Calculated properties

ZnMg2Si3N6 in Cm, No. 8 was studied in PBE+D3(BJ), where its cell volume per atom equals 11 A^3/atom.
GaInSSe in P6_3mc, No. 186 was studied in MACE-MPA-0+D3(BJ) (machine-learned potential), where its cell volume per atom equals 26 A^3/atom.
Zn2CdTeSe2 in P3m1, No. 156 was studied in GGA-PBE, where its cell volume per atom equals 28 A^3/atom.
Within GGA-PBE, CuLi2O2 in Immm, No. 71 is found to have a cell volume per atom of 10 A^3/atom. In the lab, CuLi2O2 (Immm) shows a volume of 9.85 Å³/atom (diffraction).
tetragonal WPbO4 was studied in r²SCAN, where its cell volume per atom equals 15 A^3/atom. When it is measured, the volume is 14.81 Å³/atom (290 K, diffraction).
Within MEAM (force field), B2 NiAl in Pm-3m is found to have a cell volume per atom of 12 A^3/atom. Experimentally, NiAl (Pm-3m) has a volume of 11.96 Å³/atom (diffraction).
Al2In2As3Sb in Pmm2, No. 25 was studied in r²SCAN, where its cell volume per atom equals 27 A^3/atom.
Co6TaNb in P4/mmm, No. 123 was studied in PET-OMat-S (machine-learned potential), where its cell volume per atom equals 12 A^3/atom.
Pt was studied in CHGNet 0.3.0 (machine-learned potential), where its cell volume per atom equals 16 A^3/atom. As measured, it has a volume of 15.08 Å³/atom (diffraction).
Ga3InO6 in R3, No. 146 was studied in SevenNet-l3i5 (machine-learned potential), where its cell volume per atom equals 11 A^3/atom.
Within SevenNet-l3i5 (machine-learned potential), Si is found to have a cell volume per atom of 20 A^3/atom. As measured, Si (Fd-3m) has a volume of 20.02 Å³/atom (298 K, diffraction).
YLuO3 in P3m1, No. 156 was studied in SevenNet-0 (machine-learned potential), where its cell volume per atom equals 13 A^3/atom.